Simulation summary

Crystal; Space group; Case; Functional; Calculated minimum direct band gap [eV]; measured
antifluorite Li2Se; Fm-3m; +2% biaxial strain in the (111) plane; PBE+D3(BJ); 3.464; -
LuBi2O4I; P4/mmm, #123; -; DFT-r2SCAN; 2.308; -
Mg2Si; Fm-3m, #225; uniaxial strain ε = +1.5% along [001]; HSE03; 2.330; unstrained Mg2Si (Fm-3m): smallest direct gap 2.17 eV (roughly, at 77 K, by reflectivity)
BeZnS2; R3m, #160; uniaxial strain ε = +0.5% along [0001]; HSE06@PBE; 4.500; -